Computed values

## ordered Hf3TaTe0.5S0.5Se7, 2D sheet
PBE results
cell length a: 12.80 Å
b-axis lattice constant: 14.78 Å
thickness excluding van der Waals radii: 3.563 Å

## ordered Mg0.5Zn0.5O (Pmc2_1), (010) face, 16.8-Å-thick slab
optB88-vdW results
E_vac − E_VBM: 5.06 eV

## pyrochlore lanthanum zirconium oxide
PBE results
V/N: 14.5 A^3/atom
measured: volume = 14.26 Å³/atom (diffraction)

## Ge3 Ti3 V2 (P6_3/mcm), Fe-on-vanadium substitution, site fraction 1/8
PBE results
substitutional energy: 0.72 eV

## B-diniobium pentoxide, W-on-Nb substitution, site fraction 1/8
PBE results
cell length a: 12.92 Å
b-axis lattice constant: 4.941 Å
lattice parameter c: 5.597 Å
average distance from the dopant site to its 6 nearest neighbors: 1.972 Å
relative change in volume per atom: -0.257 %

## Ga4As3N (P-43m)
PBEsol results
remark: doubtful
near-Fermi-level density of states (DOS, window half-width ≈ 0.4 eV): 0.109 states/eV per atom

## iridium (Ir), (001)-oriented slab, approximately 10 Å thick
PBEsol results
near-Fermi-level density of states (DOS, window half-width ≈ 0.2 eV): 1.016 states/eV per atom

## ordered GeSn1.5Si0.5N4 (Cm)
PBE results
E_form: 0.12 eV/atom

## sodium zinc antimonide (NaZnSb) (P4/nmm), (100) face, 8.8-Å-thick slab
RPBE results
EA: 2.65 eV

## ordered InP0.2As0.8 (R3m), (11-20) face, 6.4-Å-thick slab
PBEsol results
average nearest-neighbor distance: 2.601 Å
slab thickness between the outermost nuclei: 4.836 Å
shortest nearest-neighbor distance: 2.514 Å

## ordered InTe0.75S0.25, 2D sheet
PBE results
remark: doubtful
EA: 4.31 eV

## ordered GaTe0.25Se0.75 (P2/m), 2D sheet, 1 layer thick
PBE+D3(BJ) results
calculated minimum direct band gap: 1.588 eV

## ordered KI0.25Br0.5Cl0.25 (I4/mmm)
PBEsol results
v_t (polycrystal): 1.702 km/s
Debye characteristic temperature from elastic data: 178.7 K

## Cu2O (Pn-3m), H substituting for O, 1 in 8
PBE results
cell length a: 4.247 Å
average distance from the dopant site to its 4 nearest neighbors: 1.636 Å
relative change in volume per atom: -3.556 %

## Al1 B3 N4, 2D sheet
HSE06 results
EA: 1.25 eV

## C6 Si3 Ta2 V1 (P3m1), N-on-C substitution (next to 3 Si and 1 V), doped with 16.7% nitrogen
PBE results
cell length a: 3.166 Å
lattice parameter c: 16.29 Å
average distance from the dopant site to its 4 nearest neighbors: 1.939 Å
relative change in volume per atom: -1.310 %

## Ge2 Si4 Ta3 (C2)
PBEsol results
near-Fermi-level density of states (DOS, window half-width ≈ 0.4 eV): 0.310 states/eV per atom

## Al6 As4 P1 Sb1 (Cm)
WC results
E_form: -0.42 eV/atom

## ordered W0.5Mo0.5Se0.5Te0.5S (P3m1)
rev-vdW-DF2 results
formation energy referenced to the P3m1 phases of WMoSeTe3 and WMoSeS3: 16.42 meV per atom

## Hf1 N3 Ti2 (P-3m1)
PET-OMAD-S (machine-learned potential) results
remark: without LO-TO splitting
highest-frequency Γ mode without LO–TO splitting: 589 cm⁻¹

## Ga2 In1 O6 Sc1 (P-3m1)
PBEsol results
static k value: 17.9

## Pb1 S1 Sn1 Te1 (R3m), (11-20) face, 8.6-Å-thick slab
HSE06 results
EA: 3.45 eV

## As1 Ga2 N1 (R3m)
PET-OMAD-S (machine-learned potential) results
V/N: 16.6 A^3/atom

## wurtzite AlN (P63mc), (10-10) surface, 8.1 Å film
LDA results
E_vac − E_VBM: 5.92 eV
measured: AlN (P63mc): ionisation energy = 9.5 eV (air-exposed epitaxial film, unchanged after sputter and anneal, synchrotron ARUPS)